Crystal & Symmetry & Case & Method & Volume [Å³ per atom] & experiment \\
\hline
TiTa & P$\bar{3}$m1 & - & r²SCAN & 18 & - \\
Be2Ge & Fm-3m & +0.75% biaxial strain in the (110) plane & MACE-MPA-0 (machine-learned potential) & 13 & - \\
RbVCl$_3$ & P6$_3$/mmc & - & PET-OMat-S (machine-learned potential) & 28 & volume = 25.77 Å³/atom (diffraction) \\
θ-aluminum(III) oxide & C2/m & -0.8% uniaxial strain along [010] & rigid-ion Morse (force field) & 9 & unstrained Al2O3 (C2/m): volume = 9.37 Å³/atom (diffraction) \\